[DFT-PBEsol] Nb2MnSe4 in C2/m, No. 12, spins antiparallel between neighbouring (010) planes: D(E) averaged from about 0.4 eV below to about 0.4 eV above EF = 0.475 states/eV per atom, maximum local spin moment = 3.678 μB, E − EFM (FM-initialized reference) = -23.26 meV per Mn atom
[DFT-PBEsol] MnCo2Zn3 in Cmmm, No. 65, +1% biaxial (001) strain at constant perpendicular cell length: total magnetic moment per atom = 0.89 μB/atom
[DFT-HSE06] Ga2Al3NP4 in R3m, No. 160: average volume per atom = 18.3 A^3/atom
[WC] Ba2ScNbO6 in Amm2, No. 38, -4.5% biaxial (010) strain at constant perpendicular cell length: calculated energy band gap = 0.72 eV
[r²SCAN+rVV10] HfSnO4 in Pmn21, +3% uniaxial strain along [001]: calculated energy band gap = 3.05 eV
[DFT (LDA)] In2Ga4Te3S3 in Cm, No. 8 (remark: doubtful): hole effective mass (harmonic mean over directions) = 0.469 m_0
[MACE-MPA-0 (machine-learned potential)] ScWNi in Imma, No. 74: frequency of the lowest Γ-point optical mode (negative values denote imaginary frequencies) = 46.16 cm⁻¹
[DFT-PBEsol] L12-ordered CoPt3, -1.5% uniaxial deformation along [110]: average volume per atom = 13.9 A^3/atom; vs lab value: unstrained CoPt3 (Pm-3m): volume 14.06 Å³/atom (diffraction)
[DFT-r2SCAN] MnTe5 in Cmmm, No. 65 (remark: not the ground state): total magnetic moment per atom = 0.72 μB/atom
[rVV10] Mo2W2S5Te3 in P3m1, No. 156: C44 = 15.42 GPa, Poisson's ratio (Hill) = 0.233
[HSE12] CsRb3Gd4Te8 in R-3m: total magnetic moment per atom = 1.75 μB/atom
[DFT-r2SCAN] AgAuGa2Se4 in Ama2: calculated density = 6.304 g/cc, mean nearest-neighbour distance = 2.455 angstrom, cell length a = 8.464 angstrom, b lattice parameter = 8.363 angstrom, unit-cell parameter c = 11.31 angstrom
[DFT-r2SCAN] LaSc3O6 in R-3: CBM effective mass = 1.54 m_0
[DFT-HSE06] MgZr3Ir2NiGa2 in Amm2: D(E) averaged from about 0.2 eV below to about 0.2 eV above EF = 0.464 states/eV per atom
[r²SCANh] Sn4SO7 in R3, +1.5% shear strain between [0001] and [1-100]: calculated energy band gap = 1.48 eV
[LDA+U] KTmS2 in R-3m, No. 166: ⟨vF⟩ = 1.070 10⁵ m/s